Pb (Fm-3m); vdW-DF-cx; v_L: 2.38 km s⁻¹; shear wave velocity: 1.07 km s⁻¹; Debye temperature (Θ_D): 113 K [measured: longitudinal speed of sound = 2.2 km/s (approximate), transverse speed of sound = 0.7 km/s (isotropic), Debye temperature = 105 K (compiled low-temperature limit)]
D88 Zr₅Si₃; rev-vdW-DF2; v_L: 6.45 km s⁻¹; shear wave velocity: 3.78 km s⁻¹; Debye temperature (Θ_D): 466 K [measured: Debye temperature = 434 K (calorimetric, low-temperature specific heat)]
Ni2ZrSn (Fm-3m); vdW-DF2; v_L: 4.54 km s⁻¹; shear wave velocity: 2.07 km s⁻¹; Debye temperature (Θ_D): 267 K [measured: Debye temperature = 318 K (calorimetric, low-temperature specific heat)]
PtAs2 (Pa-3); RPBE; v_L: 4.80 km s⁻¹; shear wave velocity: 2.81 km s⁻¹; Debye temperature (Θ_D): 346 K [measured: Debye temperature = 325 K (approximate)]
rock-salt NaBr (Fm-3m); r²SCAN; v_L: 3.53 km s⁻¹; shear wave velocity: 2.04 km s⁻¹; Debye temperature (Θ_D): 225 K [measured: longitudinal speed of sound = 3.28 km/s (at 298 K), transverse speed of sound = 1.89 km/s (at 298 K), Debye temperature = 224 K (NaCl structure, from elastic constants, near 0 K)]
GdAgGe (P6̄2m, No. 189); r2SCAN+D3; v_L: 4.30 km s⁻¹; shear wave velocity: 2.48 km s⁻¹; Debye temperature (Θ_D): 298 K
gupeiite (triiron silicide); vdW-DF3-opt2; v_L: 6.94 km s⁻¹; shear wave velocity: 3.70 km s⁻¹; Debye temperature (Θ_D): 548 K [measured: Debye temperature = 437 K (calorimetric)]
AlB2-type chromium diboride; revTPSS; v_L: 10.1 km s⁻¹; shear wave velocity: 6.24 km s⁻¹; Debye temperature (Θ_D): 1040 K [measured: Debye temperature = 726 K]
cassiterite (tin dioxide); r²SCAN; v_L: 6.99 km s⁻¹; shear wave velocity: 3.77 km s⁻¹ [measured: longitudinal speed of sound = 7.02 km/s (rutile), transverse speed of sound = 3.809 km/s (single crystal, Voigt-Reuss-Hill average of ultrasonic elastic constants)]
Ru (ruthenium); BLYP; v_L: 6.48 km s⁻¹; shear wave velocity: 3.75 km s⁻¹; Debye temperature (Θ_D): 509 K [measured: longitudinal speed of sound = 6530 m/s (hcp, 293 K), transverse speed of sound = 3668 m/s, or 3.668 km/s (polycrystal, 293 K), Debye temperature = 600 K (hexagonal)]
TiN (titanium nitride); r²SCAN; v_L: 10.2 km s⁻¹; shear wave velocity: 6.11 km s⁻¹; Debye temperature (Θ_D): 949 K [measured: longitudinal speed of sound = 9.4 km/s (Brillouin scattering), transverse speed of sound = 5.72 km/s (Brillouin scattering), Debye temperature = 636 K (B1, calorimetric, computed per mole of metal atoms, not per mole of all atoms, low-temperature specific heat)]
stibnite antimony trisulfide; r²SCAN; v_L: 2.96 km s⁻¹; shear wave velocity: 1.73 km s⁻¹; Debye temperature (Θ_D): 180 K [measured: Debye temperature = 310 K (orthorhombic)]
LaNiC2 (Amm2); revPBE; v_L: 5.89 km s⁻¹; shear wave velocity: 3.38 km s⁻¹; Debye temperature (Θ_D): 457 K [measured: Debye temperature = 445 K (orthorhombic Amm2, calorimetric, low-temperature specific heat)]
marcasite-type chromium diantimonide; r²SCAN; v_L: 4.28 km s⁻¹; shear wave velocity: 2.56 km s⁻¹; Debye temperature (Θ_D): 293 K [measured: Debye temperature = 281 K (orthorhombic marcasite, single crystal, calorimetric, heat capacity)]
rutile nickel fluoride; rVV10; v_L: 5.96 km s⁻¹; shear wave velocity: 2.77 km s⁻¹; Debye temperature (Θ_D): 399 K [measured: longitudinal speed of sound = 6.147 km/s (rutile, 300 K, isotropic Hill average from single-crystal elastic constants, ultrasonic pulse), transverse speed of sound = 3.088 km/s (rutile, 300 K, isotropic Hill average from single-crystal elastic constants, ultrasonic pulse), Debye temperature = 461.9 K (rutile, 300 K, from elastic constants, from Hill average sound velocities at room temperature, ultrasonic pulse)]
CsCl-type cesium bromide; GGA-PBE; v_L: 2.24 km s⁻¹; shear wave velocity: 1.25 km s⁻¹; Debye temperature (Θ_D): 117 K [measured: longitudinal speed of sound = 2.491 km/s (CsCl type, single crystal, 286 K, Hill average of single-crystal constants, ultrasonic pulse), transverse speed of sound = 1.413 km/s (CsCl type, single crystal, 286 K, Hill average of single-crystal constants, ultrasonic pulse), Debye temperature = 148 K]